DFT results

formula & space group & case & experiment & functional & result \\
\hline
AgCuTl$_2$S$_4$ (silver copper thallium sulfide) & #121 & - & - & HSE06 & calculated minimum direct band gap 0.221 eV \\
ordered Mg$_{0.5}$Zn$_{0.5}$SiSb$_{1.5}$P$_{0.5}$ & P1 & +1.6% uniaxial strain along [001] & - & DD-r2SCANH & calculated minimum direct band gap 1.418 eV \\
Y$_2$ScGaN$_4$ (yttrium scandium gallium nitride) & #47 & - & - & HSE06 & calculated minimum direct band gap 1.526 eV \\
pseudobrookite-type aluminum titanate & - & - & - & r2SCAN & calculated minimum direct band gap 3.716 eV \\
K3RbCdAs2 & R3m & - & - & PBEsol0 & calculated minimum direct band gap 1.878 eV \\
GeO$_8$SnTi$_2$ & #65 & - & - & vdW-DF3-opt2 & calculated minimum direct band gap 1.452 eV \\
PbCd3Se3Te & Pmm2 & +1.5% biaxial strain in the (010) plane & - & r2SCAN & calculated minimum direct band gap 1.952 eV \\
CuCdAlTe$_3$ (copper cadmium aluminum telluride) & #8 & - & - & WC & calculated minimum direct band gap 0.384 eV \\
bct silicon & #139 & P = 2 GPa & Si (diamond, Fd-3m) at ambient pressure: smallest direct gap 3.4 eV (approximate) & HSE06 & calculated minimum direct band gap 0.922 eV \\
K2TeBr4I2 & I4/m & -1.5% biaxial strain in the (001) plane & - & TPSSh & calculated minimum direct band gap 2.720 eV \\
magnesium selenide (MgSe) & #160 & uniaxial strain ε = -1.6% along [1$\bar{1}$00] & unstrained MgSe (zinc blende, F-43m): band gap 4.05 eV (300 K) & HSE06 & calculated minimum direct band gap 3.660 eV \\
Al$_3$BiIn$_3$P$_5$ & #8 & - & - & PBEsol & calculated minimum direct band gap 0.326 eV \\
CsKLi$_2$O$_2$ (cesium potassium lithium oxide) & #8 & at the lattice parameters of CsKIn$_2$O$_2$ & - & HSE06 & calculated minimum direct band gap 2.228 eV \\
GeLi$_2$PbS$_4$ & #121 & uniaxial strain ε = -1.2% along [001] & - & HSE06 & calculated minimum direct band gap 3.119 eV \\
Ba$_4$BrI$_4$P & #12 & (100)-plane biaxial strain: +1.6%, cell clamped out of plane & - & revPBE0 & calculated minimum direct band gap 3.270 eV \\
HfS$_6$Se$_4$Sn$_4$ & #156 & (0001)-plane biaxial strain: +1.5%, cell clamped out of plane & - & HSE06+D3(BJ) & calculated minimum direct band gap 1.629 eV \\
Cd$_4$MgSeTe$_4$ & #160 & - & - & HSE06 & calculated minimum direct band gap 1.356 eV \\
Al$_4$In$_2$P$_3$Sb$_3$ & #156 & biaxially strained by -2% in the (11$\bar{2}$0) plane & - & HSE06 & calculated minimum direct band gap 0.254 eV; energy difference ΔE with respect to the unstrained lattice 9.074 meV atom⁻¹; avg. in-plane stress (+ = tension) -2.778 GPa \\
CaIn$_2$SnO$_6$ (calcium indium tin oxide) & #146 & P = 12 GPa & - & HISS & calculated minimum direct band gap 5.001 eV \\
Ag2In2SeS3 & C2 & +1.5% biaxial strain in the (001) plane, other dimensions held & - & r2SCAN & calculated minimum direct band gap 0.683 eV \\
wolframite-type indium tantalate & - & biaxially strained by -0.5% in the (001) plane & - & PBEsol & calculated minimum direct band gap 3.849 eV \\
B4P3N & Imm2 & +3% biaxial strain in the (010) plane, other dimensions held & - & HSE06 & calculated minimum direct band gap 1.196 eV \\
Hf2N2S & P-3m1 & +2.25% uniaxial strain along [0001] & - & PBE0 & calculated minimum direct band gap 3.826 eV \\
SiO2 & P21/c & +1.5% biaxial strain in the (100) plane, other dimensions held & unstrained SiO2 (P42/mnm): optical gap 8.75 eV (single crystal, 290 K, optical absorption threshold) & HSE06 & calculated minimum direct band gap 7.426 eV \\
6H-silicon carbide & - & (10$\bar{1}$0)-plane biaxial strain: +1%, cell clamped out of plane & unstrained SiC (3C, F-43m): smallest direct gap 6.0 eV (298 K) & LC-ωPBE & calculated minimum direct band gap 9.147 eV \\
SiSn & P-6m2 & -0.8% biaxial strain in the (0001) plane & - & B3PW91 & calculated minimum direct band gap 1.198 eV; energy difference ΔE with respect to the unstrained lattice 1.892 meV atom⁻¹; avg. in-plane stress (+ = tension) -1.304 GPa \\
zinc sulfide (ZnS) & #156 & - & ZnS (zinc-blende, F-43m): band gap 3.67 eV (298 K, direct, optical absorption) & r2SCAN+SOC & calculated minimum direct band gap 2.699 eV \\
GeSSe & #9 & - & - & HSE06 & calculated minimum direct band gap 3.268 eV \\
sodium tetraiodoaluminate (NaAlI$_4$) & #82 & - & - & HSE06 & calculated minimum direct band gap 4.995 eV; Hill-averaged shear modulus G$_H$ 0.99 GPa; Hill Young's modulus E$_H$ 2.68 GPa; elastic stiffness constant C$_{11}$ 4.04 GPa; elastic stiffness constant C$_{12}$ 1.88 GPa; elastic stiffness constant C$_{13}$ 3.22 GPa \\
CrGe$_2$ (chromium germanide) & #180 & at the lattice parameters of CrSi$_2$ & - & r2SCAN & calculated minimum direct band gap 0.648 eV \\
MgAl$_2$Se$_4$ (magnesium aluminum selenide) & #121 & biaxially strained by +3% in the (001) plane & - & PBEsol & calculated minimum direct band gap 1.912 eV \\
Ag2CdSiS4 & I-42m & - & Ag2CdSiS4 (Pmn21): band gap 2.56 eV (powder, diffuse reflectance) & HSE06 & calculated minimum direct band gap 2.250 eV \\